First-principles data

ZnHfN<sub>2</sub> (I-42d), +0.8% biaxial strain in the (001) plane
functional: HSEsol
calculated bandgap energy: 3.22 eV

VSi<sub>4</sub>C<sub>5</sub> (P3m1)
functional: HSE06 hybrid DFT
calculated bandgap energy: 0.00 eV

Ta<sub>3</sub>W<sub>6</sub>NbMo<sub>2</sub> (Immm)
functional: HSE06 hybrid DFT
calculated bandgap energy: 0.00 eV

V2GeSi3 (Amm2)
functional: MS-PBEl
calculated bandgap energy: 0.00 eV

MgV<sub>2</sub>S<sub>6</sub> (C2/m), +3% biaxial strain in the (001) plane
functional: SOGGA11-X
calculated bandgap energy: 3.18 eV

Ba<sub>2</sub>CaSnTe<sub>4</sub> (P2/m)
functional: HISS+SOC
calculated bandgap energy: 2.00 eV

BiSbSe<sub>2</sub>Te (P2<sub>1</sub>/m), at 2 GPa
functional: r2SCAN+D3(BJ)
calculated bandgap energy: 0.54 eV
experiment: BiSbSe2Te (phase not stated) at ambient pressure: band gap = 0.3 eV (single crystal, approximate, bulk gap of topological insulator)

AuZrAsO<sub>5</sub> (C2/c)
functional: vdW-DF3-opt1
calculated bandgap energy: 2.06 eV

BiAsO<sub>4</sub> (Pbcn)
functional: GW (G0W0 from r2SCAN)
calculated bandgap energy: 4.45 eV

4H-SiC (P6<sub>3</sub>mc), +1% biaxial strain in the (10-10) plane, other dimensions held
functional: HSE03
calculated bandgap energy: 2.82 eV
experiment: unstrained SiC (4H, P63mc): band gap = 3.26 eV (below 5 K)

moganite (SiO<sub>2</sub>), -1.5% biaxial strain in the (100) plane
functional: r2SCAN meta-GGA
calculated bandgap energy: 6.68 eV
experiment: unstrained SiO2 (hexagonal, P3121): band gap = 8.9 eV (direct)

CoSb2-type IrN<sub>2</sub>, +1.5% uniaxial strain along [100]
functional: mBJ
calculated bandgap energy: 0.73 eV

Sc<sub>3</sub>InN<sub>4</sub> (Pm-3m), -3% uniaxial strain along [111], other dimensions held
functional: HSE06 hybrid DFT
calculated bandgap energy: 1.33 eV

CdP2 (Pna21), -1% uniaxial strain along [010]
functional: GW (G0W0 from PBE)
calculated bandgap energy: 2.00 eV
experiment: unstrained CdP2 (P43212): band gap = 2.02 eV (single crystal, 293 K)

Y3Au2Ga (P4/mmm), -0.75% uniaxial strain along [100]
functional: rMS-RPBEl
calculated bandgap energy: 0.00 eV

alpha-B (R-3m)
functional: HSE06 hybrid DFT
calculated bandgap energy: 2.04 eV
experiment: B (phase not stated): band gap = 1.5 eV (approximate)

Sb<sub>4</sub>O<sub>2</sub>S<sub>2</sub>TeSe (Cm), +2% uniaxial strain along [010]
functional: GW (G0W0 from r2SCAN)
calculated bandgap energy: 1.41 eV

Pb<sub>3</sub>S<sub>2</sub>Se (C2/c), -0.8% biaxial strain in the (001) plane
functional: HSE06 hybrid DFT
calculated bandgap energy: 0.72 eV

Zr8TaW (P-1)
functional: HSE06 hybrid DFT
calculated bandgap energy: 0.00 eV

NbTiSi (I4/mmm), on the lattice of HfTiSi
functional: MS0
calculated bandgap energy: 0.00 eV

In<sub>2</sub>SnI<sub>4</sub> (C2/m), at 1 GPa
functional: HSE06 hybrid DFT
calculated bandgap energy: 1.26 eV

AgAcPH (P4/nmm)
functional: r2SCAN meta-GGA
calculated bandgap energy: 0.30 eV

Na<sub>4</sub>RaP<sub>2</sub> (R-3m)
functional: HSE06 hybrid DFT
calculated bandgap energy: 1.34 eV

NiCuAs (F-43m)
functional: DFT-LDA
calculated bandgap energy: 0.00 eV

ZrPd (P4/nmm), on the lattice of TaPd
functional: HSE06 hybrid DFT
calculated bandgap energy: 0.00 eV

Hf2SiGeO8 (C222)
functional: GW (G0W0 from PBEsol)
calculated bandgap energy: 5.51 eV

Mg2CdPd3Zn2 (Immm)
functional: HSE06 hybrid DFT
calculated bandgap energy: 0.00 eV

1T-HfS<sub>2</sub> (P-3m1), +1% biaxial strain in the (0001) plane
functional: r2SCAN+D3(BJ)
calculated bandgap energy: 1.41 eV
experiment: unstrained HfS2 (P-3m1): band gap = 2.0 eV (indirect)

MgCO<sub>3</sub> (P321)
functional: B1WC
calculated bandgap energy: 6.61 eV

Zr8Pt2CuNi (I4/mmm)
functional: HISS
calculated bandgap energy: 0.00 eV

Pb<sub>2</sub>Hg<sub>4</sub>Se<sub>3</sub>S<sub>3</sub> (P1), +3% biaxial strain in the (001) plane, other dimensions held
functional: evGW0@r2SCAN
calculated bandgap energy: 2.05 eV

Mn<sub>2</sub>CoGa (F-43m), +1.2% biaxial strain in the (001) plane
functional: r2SCAN meta-GGA
calculated bandgap energy: 0.00 eV
experiment: unstrained Mn2CoGa (F-43m): band gap = 0 eV (metallic, no gap)